crystal, space group, theory, bulk modulus [GPa], measured
N2 O1 Zr2, I4/mmm, GGA-PBEsol, 157, -
Al1 La1 O4 Pb1, I4mm, r²SCAN, 158, -
Na3SbS4, I-43m, MACE-MPA-0+D3(BJ) (machine-learned potential), 29, -
zinc-blende mercury telluride, -, GGA-PBEsol, 42, bulk modulus 42.3 GPa
body-centered cubic magnesium, -, MEAM (force field), 37, Mg (P63/mmc): bulk modulus 35.6 GPa (experimental value quoted from the AIP Handbook)
BaSrTi2O6 (BST50), Fm-3m, MACE-MPA-0 (machine-learned potential), 174, -
As1 In5 N2 P2, Cm, PET-OMAD-S (machine-learned potential), 80, -
Ba1 Hf2 O6 Sn1, P4/mmm, GGA-PBEsol, 177, -
Mo1 Ta1 V1, P3m1, MACE-MPA-0 (machine-learned potential), 242, -
cubic zirconium nitride, -, GGA-PBE, 251, "bulk modulus 216 GPa (single crystal, from measured single-crystal elastic constants)"
ordered CsCl0.6Br0.4, Cmmm, MACE-MPA-0 (machine-learned potential), 14, -
HfTaW2Mo2, Imm2, PET-MAD-S 1.6 (machine-learned potential), 198, -
ordered InP0.5Sb0.5, P-4m2, PBE+D3, 50, -
YH2Cl, P6/mmm, PET-OMAD-S (machine-learned potential), 61, -
Cs4 S4 Sn1, P-43m, GGA-PBEsol, 15, -
Mg6 N2 P1 Sb1, P4/mmm, PET-OMat-S (machine-learned potential), 83, -